Mo2 Se3 Te1 (P-3m1) / PBE+D3(BJ) / bulk modulus 54 GPa
Al3 B1 Sb4 (Pmm2) / r2SCAN / density of states within about 0.2 eV of the Fermi level 0.296 states/eV per atom
Hf1 S4 Sn1 (P-3m1), uniaxial strain ∥ [11-20]: +1.6% / PET-OMAD-S+D3(BJ) (machine-learned potential) / energy relative to the unstrained cell 2.017 meV/atom / uniaxial stress, positive in tension 1.928 GPa
Ge1 O6 Ti1 Y2 (R32) / MACE-MPA-0+D3(BJ) (machine-learned potential) / lowest optical phonon at the zone centre (negative if imaginary) -286.4 cm⁻¹
tellurium (Te) (Pm-3m) / PET-MAD-S 1.6 (machine-learned potential) / volume 32.4 Å³ per atom; vs expt.: Te (P3121): volume = 34.00 Å³/atom (diffraction)
Si12 Ti1 V4 Zr1 (P2), under +0.75% shear between [100] and [010] / r2SCAN / mean distance to the nearest neighbour 2.494 Å / shortest distance from V to its first shell of neighbours 2.469 Å / longest distance from V to its first shell of neighbours 2.768 Å
Al1 As3 Ga5 P3 (Cm) / PET-OMat-S (machine-learned potential) / volume 22.3 Å³ per atom
Al2 B1 N4 Sc1 (Pm) / PBE / density 3.303 g/cm³ / mean distance to the nearest neighbour 1.763 Å / lattice constant a 4.909 Å / lattice constant b 3.140 Å / lattice constant c 5.407 Å / β of the conventional cell 90.19 °
Ga1 In2 P1 Sb2 (I-4m2), +2% [001] uniaxial strain, lateral dimensions fixed / PBE0 / computed smallest direct gap 0.860 eV
TaVSe5 (I4mm) / PBE / density 3.931 g/cm³ / mean distance to the nearest neighbour 2.375 Å / lattice constant a 6.663 Å / lattice constant c 11.93 Å / mean distance from the Se site to its 2 nearest neighbours 2.422 Å
Hf3ZrO8 (P1) / PBE / transverse speed of sound in a polycrystal 3.280 km/s / elastic Debye temperature 479.3 K
Al1 Ba1 H1 Si1 (P3m1), (0001) biaxial strain, ε = -0.5% / PBE / hole mass (harmonic mean over directions) 0.713 m_e / energy relative to the unstrained cell 0.499 meV/atom / mean in-plane stress, positive in tension -0.706 GPa
Mg1 O2 Zn1 (P3m1) / rigid-ion Morse (force field) / volume 9.3 Å³ per atom
magnesium aluminate spinel (Fd-3m) / PW91 / volume 9.7 Å³ per atom; vs expt.: volume = 9.45 Å³/atom (diffraction)
Ir1 O4 Ta1 (P21/c) / PBE (remark: doubtful: the gap is so narrow that the bands may be inverted) / electron effective mass 0.97 electron masses
Ba3 O9 Sr1 Ta2 (P63/mmc) / optB88-vdW / hole mass (harmonic mean over directions) 2.388 m_e